Simulation summary

[PBE] AlInSTe₂, 2D sheet: calculated band-gap energy = 0.00 eV
[PBEsol] trigonal Na₃Cl₂I (space group P-3m1, no. 164): conduction-band effective mass = 0.36 mₑ
[PBE] tetragonal Sc₄YN₅(001) (space group I4/m, no. 87), d_slab = 9.1 Å: electron affinity (EA) = 3.18 eV
[PBE] tetragonal Fe (space group I4/mmm, no. 139), neutral N interstitial (Nᵢ), 32-atom supercell: maximum host-atom displacement Δr_max = 0.129 angstrom
[PBE] CsCl-type RhFe(110), d_slab = 6.4 Å: mean nearest-neighbour distance = 2.566 angstrom, vertical distance between the film's topmost and bottommost nuclei = 4.324 angstrom, closest atom–atom distance = 2.524 angstrom
[LDA] orthorhombic CuCo₄ (space group Immm, no. 71): V/N = 10.2 Å^3/atom
[PBE] tetragonal CuCa₂O₂Cl₂(100) (space group I4/mmm, no. 139), d_slab = 7.7 Å: work function = 4.99 eV
[PBE+D3(BJ)] zinc blende AlAs(110) (space group F-43m, no. 216), d_slab = 10.1 Å: VBM depth below vacuum = 5.29 eV; vs experiment: AlAs (F-43m): ionisation energy 6 eV
[PBE] BN, Si substituting for N in a sheet, 1 in 16 (remark: doubtful): VBM depth below vacuum = 5.29 eV
[PBEsol] orthorhombic HfSi₃O₈ (space group Immm, no. 71) (remark: doubtful: the cell and its end members may not have kept one structure): enthalpy of mixing ΔH_mix from the P42/mnm end members HfO₂ and SiO₂ = 163.5 meV per atom
[PBEsol] luzonite Ga₃AlAs₄ (space group P-43m, no. 215): lattice parameter a = 5.689 angstrom
[PBEsol] trigonal AlGaNAs(11-20) (space group P3m1, no. 156), d_slab = 7.1 Å: surface energy γ = 0.17 J m⁻²
[LDA] ilmenite-type SnMgO₃: V/N = 11.1 Å^3/atom
[PET-MAD-S 1.6 (machine-learned potential)] cubic Sn₃Y (space group Pm-3m, no. 221): ΔH_f = -0.40 eV/atom; vs experiment: formation enthalpy -209.2 kJ/mol (calorimetry)
[PBE] Hg5Se2Te3 (space group Imm2), (100) surface, 4.6 Å film: VBM depth below vacuum = 5.21 eV
[PET-OMAD-S (machine-learned potential)] PbSnSTe (space group R3m), (11-20) surface, 8.8 Å film: surface energy γ = 0.28 J m⁻²
[PET-OMat-S (machine-learned potential)] L11 PtPd (space group R-3m), neutral Pt vacancy, 32-atom cell, Pd-rich: formation enthalpy = 1.18 eV
[PBE+D3] GaIn₅S₆, 2D sheet: calculated maximum bandgap in the neighbourhood of the Fermi energy = 1.992 eV, calculated E_LUMO − E_HOMO = 1.992 eV
[SevenNet-0+D3(BJ) (machine-learned potential)] InGa3Se4 (space group Cm) (remark: without LO-TO splitting): highest phonon wavenumber at q = 0 (without LO–TO splitting) = 275 cm⁻¹
[PBE] orthorhombic NiCoHfY(010) (space group Pmc2₁, no. 26), d_slab = 10.3 Å: DOS near E_F (about ±0.2 eV) = 0.838 states/eV per atom
[PBE+D3(BJ)] hexagonal GaInSSe (space group P-6m2, no. 187): calculated maximum bandgap in the neighbourhood of the Fermi energy = 0.675 eV, calculated E_LUMO − E_HOMO = 0.675 eV
[PBEsol] rhombohedral TiZrHf₂N₄ (space group R3m, no. 160), neutral Hf monovacancy (VHf) (site 1 of 2), 32-atom supercell: DOS near E_F (about ±0.4 eV) = 0.297 states/eV per atom
[MS2] β-Si₃N₄, Ge substitutional on Si (GeSi), sublattice concentration 1/12 (remark: doubtful: it includes the strain energy of another functional's geometry): substitution energy = 2.40 eV
[PBE+D3] orthorhombic Zn₅SeTe₄(100) (space group Imm2, no. 44), d_slab = 4.2 Å: VBM depth below vacuum = 5.36 eV
[PBEsol] monoclinic NiPtCo₂Si₄ (space group Pm, no. 6): DOS near E_F (about ±0.4 eV) = 0.282 states/eV per atom
[PET-OMAD-S (machine-learned potential)] orthorhombic PtTiSiGe (space group Pmn2₁, no. 31): V/N = 15.7 Å^3/atom
[r2SCAN] beta-Cu₂P₂O₇(110), d_slab = 5.2 Å (remark: doubtful: it includes the strain energy of another functional's geometry): surface energy γ = 0.58 J m⁻²
[PET-MAD-S 1.6+D3(BJ) (machine-learned potential)] monoclinic In₅As₄Sb (space group Cm, no. 8): B_0 = 54 GPa
[PBEsol] defect chalcopyrite In₂CdTe₄, neutral native Cd interstitial (Cdᵢ), 35-atom supercell, referenced to the pure elements (remark: doubtful): formation enthalpy = 1.00 eV
[PBEsol] orthorhombic PdNiCo₂Fe₄ (space group Pmma, no. 51): V/N = 11.4 Å^3/atom
[PBE] monoclinic PdTeSe(010) (space group C2/m, no. 12), d_slab = 4.0 Å: DOS near E_F (about ±0.2 eV) = 0.625 states/eV per atom
[PBE] trigonal Zn₂CdTe₃ (space group P3m1, no. 156): lattice parameter a = 4.466 angstrom, unit-cell edge length c = 11.01 angstrom